- alpha-PbO2-type SnO2 (Pbcn), -4.5% (100) biaxial strain, out-of-plane dimension fixed: PET-OMAD-S+D3(BJ) (machine-learned potential) ΔE vs. the undeformed cell 62.68 meV atom⁻¹, direction-averaged in-plane stress σ_ip (positive for tension) -20.40 GPa
- Ta2NbC3 (Cmcm): SCAN density of electronic states g(E) within roughly 0.4 eV on either side of the Fermi level 0.303 states/eV per atom
- Fe4Pt3Mn (Pmmm): PET-OMat-S (machine-learned potential) V/N 13.1 Å³ per atom
- hematite (Fe2O3), at 5 GPa: rigid-ion Morse (force field) V/N 9.3 Å³ per atom [measured: Fe2O3 (R-3c) at ambient pressure: volume = 10.06 Å³/atom (diffraction)]